First-principles data

According to DFT (PBE), GeTiO4 (F-43m) has a bulk modulus of 97 GPa. According to PET-MAD-S 1.6 (machine-learned potential), TiH2 (Fm-3m) (at the lattice parameters of ZrH2) has a bulk modulus of 49 GPa. Measurements on TiH2 (I4/mmm) find a bulk modulus of 142 GPa (powder, synchrotron X-ray diffraction to 90 GPa). According to SevenNet-l3i5 (machine-learned potential), Zn2PCl (P-6m2) has a bulk modulus of 53 GPa. According to DFT (r2SCAN), L12 ZrIr3 (Pm-3m) has a bulk modulus of 291 GPa. According to DFT (PBE), Cu has a bulk modulus of 139 GPa. Measurements on it find a bulk modulus of 140 GPa (cold-drawn). At the DFT (PBE) level, α-Hf shows a bulk modulus of 109 GPa. Experiment gives Hf (P63/mmc) a bulk modulus of 109 GPa (hcp). According to DFT (PBE), Cd2HgS2Se (P3m1) has a bulk modulus of 49 GPa. According to DFT (r2SCAN), YPb3 (Pm-3m) has a bulk modulus of 55 GPa. According to DFT (PBE), Sc2GaAlO6 (R3) (at the lattice parameters of Sc2InAlO6) has a bulk modulus of 102 GPa. According to DFT (PBEsol), Sc2InGaS6 (R3) has a bulk modulus of 85 GPa. At the DFT (PBEsol) level, CsCl-type TaW shows a bulk modulus of 265 GPa. According to PET-OMat-S (machine-learned potential), GaSb (P6_3mc) (at the lattice parameters of InSb) has a bulk modulus of 17 GPa. In the lab, unstrained GaSb (F-43m) shows a bulk modulus of 57 GPa. At the MACE-MPA-0 (machine-learned potential) level, CsCl-type PdAl shows a bulk modulus of 150 GPa. At the DFT (PBE) level, GaB3P4 (P-43m) shows a bulk modulus of 131 GPa. According to DFT (LDA), Sn2CGe (Pmm2) has a bulk modulus of 79 GPa. At the MACE-MPA-0 (machine-learned potential) level, ordered Sn0.0625Si0.4375Ge0.5 (Cm) shows a bulk modulus of 71 GPa.